DFT results

Calculations on NiSr₂F₆ (space group P3̄m1, trigonal) with mBJ yield a maximum site-projected spin moment of 1.849 μB. Calculations on UKCsBr₆ (space group F4̄3m, cubic) with HSE06 yield a maximum site-projected spin moment of 1.947 μB. With r2SCAN, we obtain for Mn₃Cs₂Te₄ (space group Ibam, orthorhombic) (remark: not the ground state) a maximum site-projected spin moment of 4.589 μB. Calculations on GdPS (space group Pnma, orthorhombic) with r2SCAN yield a maximum site-projected spin moment of 7.019 μB. With PBEsol, we obtain for SmTaO4 (space group P2/c) a maximum site-projected spin moment of 4.948 μB. Calculations on UNa₂S₃(010) (space group C2/m, monoclinic) (film thickness 11.9 Å) with r2SCAN yield a maximum site-projected spin moment of 2.136 μB. Calculations on CuGdO₃(100) (space group Pnma, orthorhombic) (film thickness 9.4 Å) with HISS yield a maximum site-projected spin moment of 6.939 μB. With PBEsol, we obtain for the (100) surface plane of lead ferrotantalate (Pb₂FeTaO₆) (space group I4/m, tetragonal) (film thickness 8.4 Å) (remark: not the ground state) a maximum site-projected spin moment of 3.782 μB. Calculations on CrIn₂TeO₈ (space group Cmmm, orthorhombic) with r2SCAN yield a maximum site-projected spin moment of 1.829 μB. Calculations on a substitutional Mo impurity at the Al site (6-fold site) in brownmillerite C2A (1/8 substitution) with PBEsol (remark: doubtful: two programs disagree under PBEsol) yield a maximum site-projected spin moment of 1.645 μB. Calculations on nickel(II) diselenite (NiSe₂O₅) (space group C2/c, monoclinic) with LDA yield a maximum site-projected spin moment of 1.538 μB. With M06-2X, we obtain for Cr₅CsSe₈ (space group C2/m, monoclinic) a maximum site-projected spin moment of 3.356 μB. Calculations on the (10-10) surface of BaCoO2 (space group P3121) (6.6 Å film) with GAM yield a maximum site-projected spin moment of 2.438 μB. Calculations on NiBi₂SrBaTe₂O₁₂ (space group R3, rhombohedral) with HSE06 yield a maximum site-projected spin moment of 1.756 μB and an E_mix (ref. Ba₂Bi₂NiTe₂O₁₂ and Sr₂Bi₂NiTe₂O₁₂, both R3̄) of 3.617 meV atom⁻¹. Calculations on CsCl-type uranium monoarsenide(110) (film thickness 7.3 Å) with PBEsol (remark: doubtful: the result may have an error that comes from the set-up or the analysis) yield a maximum site-projected spin moment of 2.251 μB. Calculations on neutral antisite vanadium on the Sr sublattice in VAlSrO₅ (space group C2/c, monoclinic) (32-atom simulation cell) with r2SCAN (remark: doubtful: two programs disagree under PBEsol) yield a maximum site-projected spin moment of 2.193 μB. Calculations on Li₃SbNi₂O₆ (space group C2/m, monoclinic) with r2SCAN+rVV10 yield a maximum site-projected spin moment of 1.663 μB. In experiments on it, the ordered moment is 1.62 μB (for Ni, low-temperature neutron powder diffraction). Calculations on the (110) surface of K2MnH6 (space group Fm-3m) (5.7 Å film) with HSE06 yield a maximum site-projected spin moment of 2.666 μB. With TASK, we obtain for Y2MnS4 (space group Fd-3m) a maximum site-projected spin moment of 4.497 μB. Calculations on AgNiF₂ (space group R3̄m, rhombohedral) with HISS yield a maximum site-projected spin moment of 1.799 μB. With PBEsol+SOC, we obtain for SnMn(101̄1) (space group P6/mmm, hexagonal) (film thickness 4.2 Å) a maximum site-projected spin moment of 3.629 μB and a maximum absolute m_orb over all atomic sites of 0.023 μB. With PBEsol, we obtain for CuSiO3 (space group Pmma) (remark: not the ground state) a maximum site-projected spin moment of 0.695 μB. Calculations on MgFeF4 (space group C2/c) with r2SCAN yield a maximum site-projected spin moment of 3.567 μB. Calculations on Al₃CrMg₂S₈ (space group R3̄m, rhombohedral) with r2SCAN yield a maximum site-projected spin moment of 3.009 μB. With r2SCAN, we obtain for the (11-20) surface of AcCuF6 (space group R-3m) (3.6 Å film) a maximum site-projected spin moment of 1.145 μB. Calculations on BaMnO3 (space group R3m) with PBEsol yield a maximum site-projected spin moment of 2.349 μB. Measurements on BaMnO3 (hexagonal, P63/mmc) find an ordered moment of 3 μB (for Mn, 1.8 K). Calculations on vanadium(IV) telluride (VTe₂) (space group P3̄m1, trigonal) with HSE03 yield a maximum site-projected spin moment of 1.938 μB. Calculations on Sc2MnS4 (space group C2/m) with r2SCAN+rVV10 yield a maximum site-projected spin moment of 4.415 μB. As measured, Sc2MnS4 (cubic spinel, Fd-3m) has an ordered moment of 5.27 μB (single crystal, for Mn, 1.38 K, single-crystal neutron diffraction refinement). Calculations on Fe substituting for V in Ti5VN3 (space group Cmmm) (1 in 4) with HSE12 yield a maximum site-projected spin moment of 3.374 μB. Calculations on a neutral vacancy on the P sublattice (site 6 of 6) in Al₂GaIn₃P₆ (space group Pm, monoclinic) (24-atom simulation cell) with r2SCAN yield a maximum site-projected spin moment of 0.112 μB. Calculations on PdNiF6 (space group R-3) with SCAN+rVV10 yield a maximum site-projected spin moment of 1.701 μB. With r2SCAN, we obtain for Fe₄Bi₃LaO₁₂ (space group Pm, monoclinic) a maximum site-projected spin moment of 4.070 μB.